lanthanum stannate pyrochlore / LDA / theoretical Eg^dir 2.798 eV; vs lab value: optical gap = 3.93 eV (cubic, hydrothermal powder, 13 nm crystallites, from absorption edge, UV-vis diffuse reflectance)
Cd₂AuGaSe₄ (cadmium gold gallium selenide) (space group I4̄2m, tetragonal), in the Mg₂AuGaSe₄ lattice / r2SCAN / mean nearest-neighbour (NN) spacing 2.467 angstrom / average nearest-neighbor distance at the 4-coordinate Cd site 2.604 angstrom
ordered In₀.₅Al₀.₅As₀.₅Sb₀.₅ (space group P2₁/m, monoclinic), in the InAlPSb lattice / AM05 / D(E) averaged from about 0.2 eV below to about 0.2 eV above EF 0.352 states/eV per atom
ordered Zr₀.₅Ti₂.₅S₄ (space group Cmmm, orthorhombic), +1.5% strain applied along the [001] axis / r2SCAN / D(E) averaged from about 0.4 eV below to about 0.4 eV above EF 0.724 states/eV per atom / uniaxial stress σ (positive in tension) 2.281 GPa
AgGaSeSO₈ (space group Cm, monoclinic) / HSE06 / median of the optical transition energies 12.25 eV
Al₅InNP₃As₂ (space group Pm, monoclinic) / SCAN0 / theoretical energy gap 1.50 eV
InBr (space group Fm-3m) / WC / V/N 34.0 A^3/atom; vs lab value: InBr (Cmcm): volume = 32.67 Å³/atom (diffraction)
molybdic oxide-II (space group P2₁/m, monoclinic), -1.5% biaxial (001) strain at constant perpendicular cell length / M06 / theoretical energy gap 3.91 eV; vs lab value: unstrained MoO3 (orthorhombic alpha-MoO3, Pnma): band gap = 3.2 eV
Ga₄C₃ (gallium carbide) (space group R3̄m, rhombohedral), in the Al₄C₃ lattice / SCAN / theoretical Eg^dir 1.704 eV
CaMnAsH (space group P4/nmm, tetragonal), 5 GPa / r2SCAN / net magnetization 0.51 Bohr magnetons per atom
Al5SeP4 (space group R-3m) / PET-MAD-S 1.6 (machine-learned potential) / B0 100 GPa
PtPdSi₂ (platinum palladium silicide) (space group P2₁/m, monoclinic), -2% equibiaxial strain in (100) / r2SCAN / a-axis length 5.696 angstrom / cell length b 3.489 angstrom / c-axis length 5.904 angstrom / mass per unit volume 10.12 g/cc / mean nearest-neighbour (NN) spacing 2.425 angstrom / minimum first-shell distance around Pd 2.429 angstrom